Simulation summary

Ti6O [P-31m, trigonal], -1% uniaxial strain along [0001] by r²SCAN => a-axis lattice constant 5.115 Å, lattice constant c 4.680 Å, ρ 4.748 g/cm^3, mean nearest-neighbour distance 2.083 Å, shortest Ti–neighbor distance in the first coordination shell 2.083 Å, maximum distance from Ti to its first-shell neighbors 2.083 Å [experimental value: unstrained Ti6O (P-31m): a = 5.13, c = 4.74 Å (diffraction)]
C6H8Cl6Cu2N4 [P-1, triclinic] by r2SCAN+D3(BJ) (remark: not the ground state) => a-axis lattice constant 3.810 Å, b lattice parameter 9.148 Å, lattice constant c 10.69 Å, ρ 2.386 g/cm^3, mean nearest-neighbour distance 1.431 Å, shortest Cl–neighbor distance in the first coordination shell 2.077 Å [experimental value: a = 3.878, b = 9.271, c = 10.716 Å (single crystal, 293 K, single-crystal X-ray diffraction, on the paper's own axes)]
PbCdS2 [P3m1, trigonal], at 1 GPa by r²SCAN => a-axis lattice constant 4.161 Å, lattice constant c 7.811 Å, ρ 5.441 g/cm^3, mean nearest-neighbour distance 2.600 Å, shortest S–neighbor distance in the first coordination shell 2.524 Å, maximum distance from S to its first-shell neighbors 2.756 Å
In4NPSb2 [R3m, rhombohedral], +1.5% biaxial strain in the (0001) plane by r²SCAN => a-axis lattice constant 4.299 Å, lattice constant c 42.05 Å, ρ 5.535 g/cm^3, mean nearest-neighbour distance 2.518 Å, shortest N–neighbor distance in the first coordination shell 2.158 Å, maximum distance from N to its first-shell neighbors 2.158 Å
Cd4HgZnTe6 [P3m1, trigonal], +1% uniaxial strain along [0001] by HSE => a-axis lattice constant 4.571 Å, lattice constant c 22.84 Å, ρ 5.950 g/cm^3, mean nearest-neighbour distance 2.799 Å, shortest Te–neighbor distance in the first coordination shell 2.684 Å, maximum distance from Te to its first-shell neighbors 2.857 Å
La4NiPt3Sn2 [Cm, monoclinic], +1% biaxial strain in the (010) plane by r²SCAN => a-axis lattice constant 8.709 Å, b lattice parameter 7.634 Å, lattice constant c 7.788 Å, ρ 9.599 g/cm^3, mean nearest-neighbour distance 2.841 Å, shortest Sn–neighbor distance in the first coordination shell 2.707 Å
Mg2Sn5ZnO8 [P4mm, tetragonal] by rev-vdW-DF2 => a-axis lattice constant 3.905 Å, lattice constant c 17.37 Å, ρ 5.240 g/cm^3, mean nearest-neighbour distance 2.137 Å
Ca4Bi4O8IBr3 [Cm] by r²SCAN => a-axis lattice constant 11.38 Å, b lattice parameter 11.23 Å, lattice constant c 6.982 Å, ρ 6.056 g/cm^3, mean nearest-neighbour distance 2.482 Å, conventional unit cell angle β 113.6 deg
Lu2BiO2 [I4/mmm, tetragonal], at 2.5 GPa by GGA-PBEsol => a-axis lattice constant 3.742 Å, lattice constant c 12.92 Å, ρ 10.84 g/cm^3, mean nearest-neighbour distance 2.412 Å, mean Lu-site bond distance (CN = 4) 2.163 Å [experimental value: Lu2BiO2 (ThCr2Si2 type, I4/mmm) at ambient pressure: a = 3.808, c = 13.059 Å (polycrystal, near-ideal composition, nominal Lu2O1.6Bi1.4, powder XRD Rietveld)]
CrTiF5 [Immm] by r²SCAN => a-axis lattice constant 3.879 Å, b lattice parameter 6.435 Å, lattice constant c 7.736 Å, ρ 3.352 g/cm^3, mean nearest-neighbour distance 1.947 Å
InGaAlSb3 [Cm, monoclinic] by GGA-PBEsol => a-axis lattice constant 5.539 Å, b lattice parameter 5.544 Å, lattice constant c 10.71 Å, ρ 6.030 g/cm^3, mean nearest-neighbour distance 2.735 Å
HfPd2Se6 [C2/m, monoclinic], +2% biaxial strain in the (010) plane by r2SCAN+rVV10 => a-axis lattice constant 12.47 Å, b lattice parameter 3.686 Å, lattice constant c 10.55 Å, ρ 6.657 g/cm^3, mean nearest-neighbour distance 2.538 Å, shortest Pd–neighbor distance in the first coordination shell 2.489 Å